PET-OMAD-S (machine-learned potential) predicts that TiPd2Hg in Fm-3m has a formation energy from the elements of -0.44 eV/atom.
r²SCAN gives Cu2InO4Sc in C2/m, monoclinic (-1.5% [001] uniaxial strain) a longest center-to-vertex distance in the In coordination polyhedron of 2.181 Å and a mean transverse strain ε_trans of 0.373 %.
PBEsol gives AlHf2NbO8 in I-4, tetragonal an average volume per atom of 10.4 A^3/atom.
PBE+D3(BJ) gives MoReS4 in R3m a DOS within ~0.2 eV of EF of 0.637 states/eV per atom.
LDA gives BaCaHf2O6 in I4mm, tetragonal an average volume per atom of 13.7 A^3/atom.
PET-MAD-S 1.6 (machine-learned potential) predicts that C6La in Pm-3m, cubic has a formation energy from the elements of 1.65 eV/atom.
WC predicts that AgCCd2Cl in P4/mmm, tetragonal (+2.25% [100]/[001] shear strain) has a calculated Eg (direct) of 0.621 eV.
PBEsol predicts that Ge2O8SiSn in C2/m, monoclinic (-0.5% [001] uniaxial strain) has a me* of 0.26 m₀.
r2SCAN+D3(BJ) gives AsB3InN3 in Pmm2, orthorhombic (remark: doubtful) a reciprocal of the direction-averaged inverse hole effective mass of 0.539 m₀.
HSE06 predicts that Be2C in Fm-3m has a calculated VBM–CBM gap of 1.92 eV.
r²SCAN gives cubic Sn3Y (-2.4% [111] uniaxial strain) (remark: doubtful) a DOS within ~0.2 eV of EF of 0.463 states/eV per atom.
Experiment gives PtSe2 (P-3m1) a volume of 20.18 Å³/atom (diffraction). optB88-vdW gives 1T-PtSe2 in P-3m1 an average volume per atom of 21.3 A^3/atom.